Sn2TiTe6 (space group R-3) by OFR2 (remark: doubtful: it includes the strain energy of another functional's geometry) → formation enthalpy -0.31 eV per atom
Ag5TiMg4 (space group P4/mmm) by PBEsol → calculated E_gap 0.00 eV
PdBaS2 (space group Cmcm), (001)-plane biaxial strain: -2% by PBEsol → strain-induced change in total energy 7.401 meV per atom, mean in-plane normal stress in the tension-positive convention -2.416 GPa
Cu2Ni5Ti (space group I4/mmm), (001)-plane biaxial strain: -0.8% by PBEsol → volume per atom 11.0 Å3/atom
CoNbTi2Si4 (space group Pmmm) by RPA@r2SCAN → formation enthalpy -0.29 eV per atom
C10H8Br2Cl2N2Pd (space group P-1), pressure: 0.5 GPa by HSE06+D3(BJ) (remark: doubtful) → harmonic average of the effective mass of holes over crystal directions 2.534 m₀
C2H4N2Te2 (space group P2_1/c) by HSE06+D3 → calculated E_gap 1.75 eV
Co4Zr3Hf (space group Pmmm) by MACE-MPA-0 (machine-learned potential) (remark: without LO-TO splitting) → highest Γ-point phonon frequency 173 1/cm
GaIn2Sb3 (space group C2/m), chemically ordered, C2/m by r2SCAN → formation enthalpy 0.00 eV per atom
Nb2SbO7F (space group Cmmm), (001)-plane biaxial strain: +3% by SevenNet-l3i5 (machine-learned potential) → strain-induced change in total energy 31.51 meV per atom, mean in-plane normal stress in the tension-positive convention 12.26 GPa
Ga2Al2InSb5 (space group Cm), chemically ordered, Imm2 by HSE06 → lattice parameter a 7.637 angstrom, unit-cell edge length b 22.02 angstrom, unit-cell parameter c 4.402 angstrom, D_calc 5.036 g/cm³, average nearest-neighbor distance 2.678 angstrom
Ga2B3N4As (space group Imm2) by r2SCAN+D3(BJ) → D_calc 4.899 g/cm³, average nearest-neighbor distance 1.697 angstrom, lattice parameter a 2.650 angstrom, unit-cell edge length b 2.815 angstrom, unit-cell parameter c 27.52 angstrom, average first-shell bond length around the Ga site 1.918 angstrom
CsBrCl2 (space group P6_3/mmc), (0001)-plane biaxial strain: +3% by GLLB-SC → electron band mass 2.47 m₀
SnAu4Li (space group F-43m) by r2SCAN → formation enthalpy -0.14 eV per atom
RaP2O6 (space group P-31m) by PBEsol → minimum optical phonon frequency ω_min at the Γ point (imaginary modes negative) 90.43 1/cm, relative permittivity εr (electronic contribution, averaged over directions) 3.319, n∞ (orientational average) 1.822, extraordinary minus ordinary refractive index 0.005
stibnite-type Bi2S3 by rev-vdW-DF2 → volume per atom 25.0 Å3/atom [measured: volume 25.35 Å³/atom (diffraction)]
GaOsO4 (space group P2_1/c) by r2SCAN → lattice parameter a 5.461 angstrom, unit-cell edge length b 4.512 angstrom, unit-cell parameter c 5.476 angstrom, D_calc 8.581 g/cm³, average nearest-neighbor distance 1.938 angstrom, conventional unit-cell parameter β 111.7 degrees
AgBiSe2 (space group P-42_1m) by PET-OMat-S+D3(BJ) (machine-learned potential) → compression modulus 43 GPa
InScY2N4 (space group Fmmm) by HSE06 → volume per atom 13.2 Å3/atom
CdSiN2 (space group I-42d), (001)-plane biaxial strain: -2.4% by HLE17 → electron band mass 0.32 m₀
InRu2Nb (space group Fm-3m) by PBEsol+DMFT → largest screened d-shell local moment in the paramagnetic phase 0.000 μB, highest instantaneous on-site magnetic moment of the d electrons 1.650 μB
Ga3AlPAs3 (space group Pmm2), -1.5% uniaxial strain along [100] by PBEsol+D3(BJ) → strain-induced change in total energy 1.856 meV per atom, uniaxial tensile stress (negative in compression) -1.819 GPa
PdSe2 (space group Pa-3), at 4 GPa by MACE-MPA-0 (machine-learned potential) → volume per atom 19.4 Å3/atom [measured: PdSe2 (Pbca) at ambient pressure: volume 21.20 Å³/atom (diffraction)]
WC-type ZrTe by vdW-DF-cx → density of states N(E) averaged over approximately EF ± 0.2 eV 0.147 states/eV per atom